compound; symmetry; case; experimental value; method; remark; V/N [Å³ per atom]
rutile TiO2; -; +2% uniaxial strain along [100]; unstrained TiO2 (P42/mnm): volume = 10.41 Å³/atom (diffraction); PBE; -; 11
SeMoO6; P4/mmm, no. 123; at 7.5 GPa; -; PET-OMat-S (machine-learned potential); -; 13
In2Al3BN6; P3m1, no. 156; -; -; PBE; -; 12
rocksalt CaTe; -; -; volume = 31.93 Å³/atom (diffraction); PBE; -; 33
Ba2AlTaO6; Fm-3m, no. 225; -; -; PBE; -; 13
BaSrTi2O6; Amm2, no. 38; +1.5% biaxial strain in the (001) plane; -; PBE; -; 13
VW7N8; P3m1; -; -; PBEsol; -; 10
MgHfBi2; R-3m, no. 166; -; -; r²SCAN+rVV10; -; 27
InGaP2; P3m1, no. 156; -; -; WC; -; 23
LaY2ScO6; Cm, no. 8; -; -; MACE-MPA-0+D3(BJ) (machine-learned potential); -; 14
Na3In; I4/mmm, no. 139; at 6 GPa; -; PBEsol; -; 23
Nb2O5; I4/mmm, no. 139; -; Nb2O5 (C2/c): volume = 11.91 Å³/atom (diffraction); MACE-MPA-0 (machine-learned potential); -; 19
CdGeO2; P4mm, no. 99; -; -; rev-vdW-DF2; -; 14
AlBN2; P3m1, no. 156; +1.5% biaxial strain in the (0001) plane; -; PET-OMat-S (machine-learned potential); -; 9
MnNiB2P2; Pm, no. 6; +1.2% biaxial strain in the (010) plane; -; MACE-MPA-0 (machine-learned potential); -; 11
In2YAlN4; C2, no. 5; -; -; r²SCAN; -; 15
MgScSe2I; P2/m, no. 10; -; -; PET-OMat-S+D3(BJ) (machine-learned potential); -; 27
HfZr3Se8; Pmmm; -; -; MACE-MPA-0 (machine-learned potential); doubtful: it relaxed to a cell whose proportions differ from the given one's by over 8%; 23
YGaP2; P-4m2, no. 115; -; -; PBE; -; 26
In2GaTe2Se; P3m1; -1.5% biaxial strain in the (0001) plane; -; PBEsol; -; 26
W2SeO9; P4/mmm, no. 123; -; -; PBE; -; 14
LiHgB2C2; P-3m1, no. 164; at 8 GPa; -; PBE+D4; -; 10
Zr2Ag; I4/mmm, no. 139; at 6 GPa; Zr2Ag (I4/mmm) at ambient pressure: volume = 21.08 Å³/atom (diffraction); MEAM (force field); doubtful: it relaxed to a cell whose proportions differ from the given one's by over 8%; 20
Ge2SiN4; I-42d, no. 122; -1.5% uniaxial strain along [100]; -; MACE-MPA-0+D3(BJ) (machine-learned potential); -; 11
Re3MoO12; Cmmm, no. 65; -; -; PBE; -; 14
LN-type ZnSnO3; -; -; -; rigid-ion Morse (force field); -; 11
Nb3WC4; Pm-3m, no. 221; -; -; PBEsol; -; 11
MoSTe; Cm; +3% uniaxial strain along [001]; -; PBE+D3(BJ); -; 21
Zr3TiO8; Amm2, no. 38; at 12 GPa; -; rigid-ion Morse (force field); doubtful; 10
GaAlAs2; P3m1, no. 156; -; -; PET-MAD-S 1.6 (machine-learned potential); -; 23
B2 CoSi; -; -; -; PET-OMat-S (machine-learned potential); -; 11
Zn2Hg2Se3Te; Pm; at 6 GPa; -; Stillinger-Weber (force field); -; 24